{"compound": "C2N2", "space_group": "Pbca", "system": "under 3 GPa pressure", "method": "LDA", "theoretical Eg [eV]": 4.14}
{"compound": "intermetallic Ta2Cu", "space_group": "I4/mmm", "system": "same cell size and shape as Ta2Pt", "method": "PBEsol", "lowest optical-branch frequency at the BZ center (negative for an imaginary mode) [cm-1]": 86.61}
{"compound": "intermetallic NiRu", "space_group": "P4/mmm", "system": "same cell size and shape as NiPt", "method": "PBEsol", "remark": "without LO-TO splitting", "highest Γ-point phonon frequency [cm-1]": 199}
{"compound": "NbO", "space_group": "P-6m2", "method": "MS2", "cell volume per atom [Å^3/atom]": 11.1, "experimental value": "NbO (Pm-3m): volume = 12.44 Å³/atom (diffraction)"}
{"compound": "sodium lithium antimonide (NaLi2Sb)", "space_group": "Fm-3m", "method": "PBEsol", "remark": "doubtful", "lowest optical-branch frequency at the BZ center (negative for an imaginary mode) [cm-1]": 143.3}
{"compound": "Ta5Pd", "space_group": "Cmmm", "method": "r²SCAN", "near-Fermi-level density of states (DOS, window half-width ≈ 0.4 eV) [states/eV per atom]": 0.859}
{"compound": "ordered ZrAl0.5In0.5", "space_group": "Pmmm", "method": "r²SCAN", "near-Fermi-level density of states (DOS, window half-width ≈ 0.2 eV) [states/eV per atom]": 0.653, "mean magnitude of the group velocity on the Fermi surface [10⁵ m/s]": 4.361, "direction-averaged Drude plasma frequency [eV]": 4.882, "bulk resistivity × MFP, directional mean [10⁻¹⁶ Ω m²]": 11.78}
{"compound": "Zn3Cd3S2Te4", "space_group": "P3m1", "system": "sheared by +3.38% between the [1-100] and [0001] axes", "method": "HSE06", "theoretical Eg [eV]": 0.91}
{"compound": "intermetallic CaMg2La", "space_group": "Fm-3m", "method": "HSE06", "cell volume per atom [Å^3/atom]": 31.6}
{"compound": "Ni3Sb", "space_group": "Pm-3m", "method": "HSEsol", "theoretical Eg [eV]": 0.00}
{"compound": "intermetallic PtMn", "space_group": "P4/mmm", "system": "+2.25% (110) biaxial strain, out-of-plane dimension fixed", "method": "TM", "magnetic moment per atom [μB/atom]": 0.00}
{"compound": "NiPt2Au9", "space_group": "C2/m", "method": "r²SCAN", "d_min(Ni–first shell) [angstrom]": 2.768, "first-shell Ni bond distance (max.) [angstrom]": 2.864}
{"compound": "ordered PbSe0.5Te0.5", "space_group": "P4/nmm", "system": "+2.4% (001) biaxial strain, out-of-plane dimension fixed", "method": "GFN1-xTB (tight binding)", "lowest optical-branch frequency at the BZ center (negative for an imaginary mode) [cm-1]": -117.9}
{"compound": "BiInK2I5Br", "space_group": "P1", "method": "HSE06", "formation energy from the elements [eV atom⁻¹]": -1.08}
{"compound": "AlScMnS2Se2", "space_group": "P1", "method": "HSE06", "average distance between Al and its 4 nearest neighbours [angstrom]": 2.322}
{"compound": "cesium rubidium gold fluoride (CsRb2AuF4)", "space_group": "Imm2", "method": "HSE06", "lowest optical-branch frequency at the BZ center (negative for an imaginary mode) [cm-1]": -180.0}
{"compound": "Lu3YC2F4", "space_group": "Cm", "method": "PET-MAD-S 1.6 (machine-learned potential)", "cell volume per atom [Å^3/atom]": 15.1}
{"compound": "D019 Ir3Mo", "method": "PBEsol", "formation energy from the elements [eV atom⁻¹]": -0.35}
{"compound": "CaSrNI", "space_group": "P63mc", "method": "r²SCAN", "cell volume per atom [Å^3/atom]": 24.8}
{"compound": "RuIr3", "space_group": "P-6m2", "method": "PBEsol", "theoretical Eg [eV]": 0.00}
{"compound": "scheelite-type VYO4", "space_group": "I41/a", "method": "PBEsol", "remark": "without LO-TO splitting", "highest Γ-point phonon frequency [cm-1]": 832, "experimental value": "highest zone-centre phonon = 829.4 cm⁻¹ (Raman scattering)"}
{"compound": "W2TiCN2", "space_group": "Cm", "method": "HSE06", "near-Fermi-level density of states (DOS, window half-width ≈ 0.2 eV) [states/eV per atom]": 0.046}
{"compound": "tin chloride (SnCl2)", "space_group": "C2/m", "method": "vdW-DF-cx", "remark": "without LO-TO splitting", "highest Γ-point phonon frequency [cm-1]": 232}
{"compound": "tetragonal perovskite HfSrO3", "method": "r²SCAN", "remark": "without LO-TO splitting", "highest Γ-point phonon frequency [cm-1]": 830}
{"compound": "Al4ZnAs4Se", "space_group": "R3m", "method": "PET-OMat-S (machine-learned potential)", "bulk modulus B [GPa]": 64}
{"compound": "Tl2MgCaBrCl5", "space_group": "P1", "system": "under 2 GPa pressure", "method": "PBEsol", "cell volume per atom [Å^3/atom]": 25.2}
{"compound": "CdZrSeO6", "space_group": "P312", "method": "LDA", "formation energy from the elements [eV atom⁻¹]": -1.76}
{"compound": "intermetallic Zr2Zn2Sn", "space_group": "Cmmm", "method": "HSE03", "near-Fermi-level density of states (DOS, window half-width ≈ 0.2 eV) [states/eV per atom]": 0.431}
{"compound": "Ni2LaB2C", "space_group": "I4/mmm", "method": "PBEsol+U", "cell volume per atom [Å^3/atom]": 11.4}
{"compound": "TiNbGe", "space_group": "Pmm2", "method": "WC", "near-Fermi-level density of states (DOS, window half-width ≈ 0.2 eV) [states/eV per atom]": 0.572}
{"compound": "cadmium manganese selenide (CdMnSe2)", "space_group": "Pmm2", "method": "r2SCAN+rVV10", "remark": "not the ground state", "electron effective mass [mₑ]": 0.08}
{"compound": "Cd3Sb2", "space_group": "P-3m1", "system": "on the lattice of In3Sb2", "method": "r²SCAN", "near-Fermi-level density of states (DOS, window half-width ≈ 0.2 eV) [states/eV per atom]": 0.378, "direction-averaged Drude plasma frequency [eV]": 3.025, "ħω_p,ab [eV]": 3.113, "c-axis Drude plasma frequency [eV]": 2.840, "bulk resistivity × MFP, directional mean [10⁻¹⁶ Ω m²]": 32.85, "basal-plane ρλ [10⁻¹⁶ Ω m²]": 31.57}